Computed values

Hf3Ge2 (space group P4/mbm) by HSE06+D3 → cell length a 7.031 angstrom, c 3.657 angstrom; vs experiment: a = 7.06, c = 3.72 Å (U3Si2 type)
Ba2SmInSe5 (space group Cmc21) by vdW-DF2 → cell length a 4.435 angstrom, b-axis lattice constant 19.728 angstrom, c 13.782 angstrom; vs experiment: a = 4.287, b = 18.805, c = 13.25 Å (153 K, diffraction, on the paper's own axes)
Ni2TiAl (space group Fm-3m) by RPBE → cell length a 5.947 angstrom; vs experiment: a = 5.85 Å (L2_1 (Heusler))
RbAuI3 (space group C2/m) by optB86b-vdW → cell length a 13.325 angstrom, b-axis lattice constant 7.925 angstrom, c 8.563 angstrom, unit cell parameter beta 118.65 degrees; vs experiment: a = 13.447, b = 7.873, c = 8.767 Å (single crystal, 200 K, single-crystal X-ray diffraction, on the paper's own axes)
Ba4Ga4SnSe12 (space group P-421c) by hybrid DFT (HSE06) → cell length a 13.827 angstrom, c 6.515 angstrom; vs experiment: a = 13.607, c = 6.51 Å (tetragonal)
beta-LiGaO2 by optB86b-vdW → cell length a 5.424 angstrom, b-axis lattice constant 6.384 angstrom, c 5.044 angstrom; vs experiment: a = 5.406, b = 6.38, c = 5.013 Å (beta, orthorhombic, Pna2_1 setting, X-ray powder diffraction, on the paper's own axes)
Ba3Zr2S7 (space group P42/mnm) by hybrid DFT (HSE06) → cell length a 7.097 angstrom, c 25.391 angstrom; vs experiment: a = 7.079, c = 25.437 Å (n=2 Ruddlesden-Popper, with octahedral rotation, single crystal, single-crystal X-ray diffraction)
cotunnite-type BaH2 by revPBE → cell length a 6.925 angstrom, b-axis lattice constant 4.200 angstrom, c 7.927 angstrom; vs experiment: a = 6.81, b = 4.168, c = 7.87 Å (powder X-ray diffraction, on the paper's own axes)
EuVO4 (space group I41/amd) by r2SCAN+D4 → cell length a 7.226 angstrom, c 6.352 angstrom; vs experiment: a = 7.241, c = 6.368 Å (zircon, 300 K, powder XRD)
B2 LuIr (space group Pm-3m) by rVV10 → cell length a 3.384 angstrom; vs experiment: a = 3.33 Å (CsCl type)
orthorhombic ZnGeN2 (space group Pna21) by PBE+D3 → cell length a 5.467 angstrom, b-axis lattice constant 6.441 angstrom, c 5.210 angstrom; vs experiment: a = 5.467, b = 6.446, c = 5.191 Å (powder XRD, on the paper's own axes)
La5Si3 (space group I4/mcm) by HSEsol → cell length a 7.959 angstrom, c 13.728 angstrom; vs experiment: a = 7.953, c = 14.04 Å (Cr5B3 type)
LiBa4Ga5Se12 (space group P-421c) by B3LYP → cell length a 14.010 angstrom, c 6.651 angstrom; vs experiment: a = 13.591, c = 6.515 Å (93 K, diffraction)
orthorhombic CrB by AM05 → cell length a 2.888 angstrom, b-axis lattice constant 7.768 angstrom, c 2.892 angstrom; vs experiment: a = 2.978, b = 7.87, c = 2.935 Å (on the paper's own axes)
chalcopyrite AgInSe2 by rVV10 → cell length a 6.231 angstrom, c 12.069 angstrom; vs experiment: a = 6.102, c = 11.69 Å (chalcopyrite, 298 K)
Ti3O5(OH)2 (space group C2/m) by rVV10 → cell length a 15.942 angstrom, b-axis lattice constant 3.759 angstrom, c 9.551 angstrom, unit cell parameter beta 98.31 degrees
1T-NiTe2 by B3LYP → cell length a 3.908 angstrom, c 5.932 angstrom; vs experiment: a = 3.869, c = 5.308 Å (melonite, cadmium iodide type)
Pb3O4 (space group P42/mbc) by MS2 → cell length a 8.844 angstrom, c 6.648 angstrom; vs experiment: a = 8.8, c = 6.56 Å (minium)
rock-salt ThN by PBE0 → cell length a 5.145 angstrom; vs experiment: a = 5.15 Å (diffraction)
LuCoC2 (space group Amm2) by r2SCAN+D3 → cell length a 3.411 angstrom, b-axis lattice constant 4.432 angstrom, c 5.895 angstrom; vs experiment: a = 3.423, b = 4.489, c = 5.992 Å (orthorhombic CeNiC2-type, 298 K, Amm2 setting, single crystal XRD, on the paper's own axes)
A15 Mo3Si (space group Pm-3n) by vdW-DF2 → cell length a 5.005 angstrom; vs experiment: a = 4.89 Å
spinel ZnGa2O4 by optB86b-vdW → cell length a 8.395 angstrom; vs experiment: a = 8.335 Å (cubic spinel, powder, x-ray diffraction)
CsHoZnTe3 (space group Cmcm) by vdW-DF-cx → cell length a 4.336 angstrom, b-axis lattice constant 16.694 angstrom, c 11.495 angstrom; vs experiment: a = 4.376, b = 16.721, c = 11.582 Å (153 K, X-ray diffraction, on the paper's own axes)
orthorhombic Sb2Se3 (space group Pnma) by MS2 → cell length a 12.121 angstrom, b-axis lattice constant 3.985 angstrom, c 11.565 angstrom; vs experiment: a = 11.68 Å (300 K, on the paper's own axes)
NaCl-type YSb by r2SCAN+rVV10 → cell length a 6.184 angstrom; vs experiment: a = 6.165 Å (single crystal, 293 K, single-crystal X-ray diffraction)
Na2Ga2GeS6 (space group Fdd2) by DFT (r2SCAN) → cell length a 12.604 angstrom, b-axis lattice constant 22.668 angstrom, c 7.312 angstrom; vs experiment: a = 12.405, b = 22.73, c = 7.274 Å (293 K, diffraction, on the paper's own axes)
Sr3Cu2Sc2O5S2 (space group I4/mmm) by r2SCAN+D4 → cell length a 4.058 angstrom, c 25.799 angstrom; vs experiment: a = 4.07, c = 26.02 Å (powder X-ray diffraction)
bixbyite Dy2O3 by LAK → cell length a 10.686 angstrom; vs experiment: a = 10.667 Å (cubic C-type (bixbyite))
Ti5Ge3 (space group P63/mcm) by RPBE → cell length a 7.641 angstrom, c 5.262 angstrom; vs experiment: a = 7.56, c = 5.23 Å (D8_8)
bixbyite-type Tm2S3 by revPBE → cell length a 12.643 angstrom; vs experiment: a = 12.449 Å (θ, Mn2O3 type)
LaNiC2 (space group Amm2) by AM05 → cell length a 3.948 angstrom, b-axis lattice constant 4.526 angstrom, c 6.028 angstrom; vs experiment: a = 3.96, b = 4.564, c = 6.203 Å (orthorhombic Amm2, powder XRD, on the paper's own axes)
Pb2NbO2(SeO3)2Cl (space group P21) by PBE0 → cell length a 8.856 angstrom, b-axis lattice constant 5.444 angstrom, c 10.862 angstrom, unit cell parameter beta 112.97 degrees